Computed values

[GGA-PBEsol] Ba2Bi2Mg [Cmc21, No. 36]: electron band mass = 0.09 m_e
[GGA-PBEsol] cubic FLaO [F-43m, No. 216]: average volume per atom = 15.4 Å^3/atom [measured: FLaO (R-3m): volume 15.96 Å³/atom (diffraction)]
[r²SCAN] antiperovskite La3InO [Pm-3m], +2.25% uniaxial strain along [110]: calculated E_g = 0.00 eV [measured: unstrained La3InO (perovskite, Pm-3m): band gap 0 eV (a metal, no gap)]
[GGA-PBEsol] half-Heusler ZrPdGe [F-43m]: directionally averaged hole effective mass (harmonic mean) = 0.522 m_e, VRH shear modulus G = 59.08 GPa, E_VRH = 156.0 GPa, c11 = 200.0 GPa, c12 = 117.1 GPa